realgar (As4S4) in P21/c by r²SCAN+rVV10 -> atomic volume 25.0 Å3/atom [measured: volume = 25.03 Å³/atom (293 K, diffraction)]
K2AgAu in Cmcm by r²SCAN+rVV10 -> atomic volume 29.2 Å3/atom
Tl2Ti2O7 in P21/m by r2SCAN meta-GGA -> atomic volume 11.9 Å3/atom
ZrGeO4 in I41/a by r²SCAN+rVV10 -> atomic volume 10.4 Å3/atom [measured: volume = 10.41 Å³/atom (diffraction)]
Sr8Be2GeSi5B4O28 in P-4 by r2SCAN meta-GGA -> atomic volume 11.9 Å3/atom
Cd2Ni2SnSbO8 in P2/m by r2SCAN meta-GGA -> atomic volume 12.8 Å3/atom
TcIrSi3 in Pbcn by GGA-PBEsol -> atomic volume 14.0 Å3/atom
Rb2KCu3P2 in R-3m by r²SCAN+rVV10 -> atomic volume 24.5 Å3/atom